Computed values

UFeAs2 (P4/nmm) was studied in DFT (r2SCAN), where its heat of formation equals -0.69 eV per atom.
Cs3BiF6 (P4_2/m) was studied in DFT (r2SCAN), where its theoretical minimum direct band gap equals 4.99 eV.
Experiment gives B2O3 (amorphous) a density of 1850 kg/m³. B2O3 (Cc) was studied in hybrid DFT (HSE06), where its theoretical minimum direct band gap equals 7.95 eV and its density equals 1.84 g/cm3.
Within hybrid DFT (HSE06), TlTaBr6 (I-4) is found to have a theoretical bandgap energy of 2.85 eV.
Within r2SCAN+rVV10, Rb2CeBr6 (C2/c) (no spin) is found to have a theoretical minimum direct band gap of 0.77 eV.
KLiPbO2 (C2/m) was studied in HSE06+D3, where its heat of formation equals -1.49 eV per atom.
Within r2SCAN+rVV10, In4Se3 (Pnnm) is found to have a magnetic moment of 0.00 Bohr magnetons per atom.
AcMnO3 (Pm-3m) was studied in DFT (r2SCAN), where its heat of formation equals -3.02 eV per atom.
La2Mn2O5 (Cmcm) (double counting: following, kelvin: 600) was studied in PBEsol+DMFT at 600 K, paramagnetic, where its paramagnetic bandgap E_g calculated with DMFT equals 3.0 eV, its maximum persistent local magnetic moment along one axis in the paramagnetic state (DMFT) equals 4.8 μ_B and its largest single-axis instantaneous local moment from dynamical mean-field theory equals 4.84 μ_B.
Within DFT-PBE, V2SiO7 (C2) is found to have a magnetic moment of 0.00 Bohr magnetons per atom.
Within HSEsol, K2BaGeSe4 (I-42m) is found to have a theoretical minimum direct band gap of 2.72 eV, a density of 4.25 g/cm3 and a decomposition energy (negative if stable) of 32 meV/atom.
Measurements on CuTaN2 (R-3m) find a band gap of 1.5 eV (delafossite, powder, diffuse reflectance). Within r2SCAN+D4, delafossite CuTaN2 is found to have a theoretical bandgap energy of 0.74 eV.
Within DFT-PBE, Heusler ScPt2Al is found to have a shear modulus μ of 15.5 GPa and a tensile modulus of 45 GPa.
Within r2SCAN+rVV10, TlAuS (Pnma) is found to have an atomic volume of 23.7 Å3/atom.
Within DFT-PBE, TaCoGe (F-43m) is found to have a theoretical minimum direct band gap of 1.69 eV.
HfMnFeAl (F-43m) was studied in DFT (r2SCAN), where its heat of formation equals -0.22 eV per atom.